DFT results

crystal & symmetry & system & functional & mean atomic volume [Å³ per atom] & observed \\
\hline
RuCrCN & P6$_3$mc, No. 186 & - & DFT-r2SCAN & 9 & - \\
Al$_4$AsSb$_3$ & Amm2, No. 38 & - & DFT-r2SCAN & 28 & - \\
LaScAl$_2$O$_6$ & P4/nbm, No. 125 & - & MACE-MPA-0 (machine-learned potential) & 10 & - \\
Mg2TiGeO6 & R3 & - & SevenNet-0 (machine-learned potential) & 10 & - \\
Co4GeSi3 & R3 & - & DFT-r2SCAN & 11 & - \\
MgCdS$_2$ & P3m1, No. 156 & -1% uniaxial strain along [1-100] & DFT-r2SCAN & 24 & - \\
MnFePt$_6$ & P4/mmm, No. 123 & - & CHGNet 0.3.0 (machine-learned potential) & 15 & - \\
strontium titanium oxide & P4mm, No. 99 & +1.6% biaxial strain in the (001) plane & revPBE & 13 & unstrained SrTiO3 (Pm-3m): volume = 11.91 Å³/atom (diffraction) \\
VNiCu & Imm2, No. 44 & -1.5% uniaxial strain along [001] & PET-OMat-S (machine-learned potential) & 12 & - \\
Ba$_2$LaTaO$_6$ & C2/m, No. 12 & -2% biaxial strain in the (001) plane & DFT-PBEsol & 16 & - \\
lonsdaleite (C) & P63/mmc & - & CHGNet 0.3.0 (machine-learned potential) & 6 & volume = 5.66 Å³/atom (diffraction) \\
scandium orthotantalate & P2$_1$/c, No. 14 & - & PET-OMat-S (machine-learned potential) & 12 & - \\
ZrTiS$_4$ & R$\bar{3}$m, No. 166 & - & DFT-r2SCAN & 18 & - \\
ferrous sulfide & P6$_3$/mmc, No. 194 & - & DFT-PBE & 12 & volume = 14.47 Å³/atom (diffraction) \\
L12 Pt3In & Pm-3m & - & DFT-PBEsol & 16 & volume = 15.86 Å³/atom (diffraction) \\
Fe$_5$CoNi$_4$ & P2/m, No. 10 & +0.5% biaxial strain in the (001) plane & DFT-PBEsol & 11 & - \\